First-principles data

## silicon nitride (Fd-3m), same cell size and shape as Ge3N4
GGA-PBE results
ε(0): 18.6
measured: unstrained Si3N4 (amorphous): static permittivity = 7.5 (298 K)

## NaCsSe (P4/nmm)
GGA-PBEsol results
remark: without LO-TO splitting
highest optical phonon frequency at Γ: 204 cm^-1

## CaPbZr2O6 (Pmm2)
GGA-PBE results
ΔH_f: -2.86 eV per atom

## VCoSi (Pnma)
rVV10 results
remark: doubtful: the average over energy may be far from the value at the Fermi level itself, and can even change the other way
density of states within about 0.4 eV of the Fermi energy: 0.809 states/eV per atom

## orthorhombic Ag3Sn, -1.2% biaxial strain parallel to (001)
MACE-MPA-0 (machine-learned potential) results
volume per atom: 19.3 Å³ per atom
measured: unstrained Ag3Sn (Pmmn): volume = 18.49 Å³/atom (diffraction)

## rutile-type nickel difluoride, under uniaxial strain of -0.8% in the [110] direction
GGA-PBEsol results
lattice parameter a: 4.617 Å
c-axis lattice parameter: 3.056 Å
ρ_calc: 4.929 g/cm³
avg. NN distance r_NN: 1.978 Å
smallest first-neighbour distance of nickel: 1.971 Å
maximum distance from Ni to its first-shell neighbors: 2.001 Å
measured: unstrained NiF2 (P42/mnm): a = 4.651, c = 3.084 Å (diffraction), density = 4.7 g/cm³ (298 K)

## zirconium silicon sulfide (P4/nmm)
DFT-LDA results
volume per atom: 16.2 Å³ per atom
measured: volume = 16.86 Å³/atom (diffraction)

## Al2B4N3P3 (Cm)
PBE+D3(BJ) results
smallest first-neighbour distance of phosphorus: 1.767 Å
maximum distance from P to its first-shell neighbors: 1.873 Å

## TaCrN2 (P3m1)
PET-OMat-S (machine-learned potential) results
bulk elastic modulus: 200 GPa

## Ru3Rh (P-6m2)
MACE-MPA-0 (machine-learned potential) results
remark: without LO-TO splitting
highest optical phonon frequency at Γ: 228 cm^-1

## TiGeO4 (Pmmm), -2% uniaxial strain along [100]
rigid-ion Morse (force field) results
ΔE vs. the undeformed cell: 5.445 meV/atom
tension-positive uniaxial stress: -8.927 GPa

## MoSTe (R3m)
GW (G₀W₀@PBE) results
theoretical direct band gap: 1.689 eV